Computed values

Task: estimate the GGA-PBEsol result for Ga substituting for Ge in GeSi2O6 (space group C2) (1 in 4).
Answer: lattice constant a 8.762 Å, lattice constant b 4.927 Å, lattice constant c 5.516 Å, mean distance from the doped site to its 4 nearest neighbours 1.819 Å and change in volume per atom 1.428 %

Q: What does GGA-PBEsol give for AlGaInAs3 (space group Pm)?
A: The lattice constant a is 7.114 Å, the lattice constant b is 4.109 Å and the lattice constant c is 10.05 Å.

Task: estimate the GGA-PBE result for C54 TiSi2.
Answer: lattice constant a 4.806 Å, lattice constant b 8.268 Å, lattice constant c 8.557 Å, density 4.065 g/cm³, mean distance to the nearest neighbour 2.541 Å and shortest distance between two atoms 2.533 Å
In experiments on TiSi2 (Fddd), a = 4.8, b = 8.268, c = 8.552 Å (diffraction, on the paper's own axes) and the density is 4.07 g/cm³.

Task: estimate the GGA-PBEsol result for a substitutional Ge impurity at the Al site in AlGa2BAs4 (space group P3m1) (1-in-9 replacement).
Answer: lattice constant a 3.844 Å, lattice constant c 12.77 Å, mean distance from the doped site to its 4 nearest neighbours 2.442 Å and change in volume per atom 0.165 %

Task: estimate the DFT-LDA result for Ti2SrBaO6 (space group P4/mmm).
Answer: lattice constant a 3.895 Å, lattice constant c 7.785 Å, density 5.858 g/cm³, mean distance to the nearest neighbour 2.096 Å and mean distance from Sr to its 12 nearest neighbours 2.723 Å

Q: What does GGA-PBEsol give for a substitutional N impurity at the O site (12-fold site) in La2O3 (space group C2/m) ((11-20)-oriented, in-plane biaxial strain of -4.5%, 1 of 15 sites doped)?
A: The lattice constant a is 6.459 Å, the lattice constant b is 4.130 Å, the lattice constant c is 5.764 Å, the mean distance from the doped site to its 12 nearest neighbours is 2.860 Å and the change in volume per atom is 0.727 %.

Task: estimate the GGA-PBE result for SnAs (space group I4/mmm).
Answer: lattice constant a 4.103 Å, lattice constant c 5.816 Å, density 6.568 g/cm³, mean distance to the nearest neighbour 2.901 Å and mean distance from As to its 6 nearest neighbours 2.904 Å

Task: estimate the r2SCAN meta-GGA result for a substitutional N impurity at the O site (next to 3 In and 1 Zn) in In4ZnCdO8 (space group F-43m) (6.25% N doping).
Answer: lattice constant a 9.102 Å, mean distance from the doped site to its 4 nearest neighbours 2.185 Å and change in volume per atom 0.347 %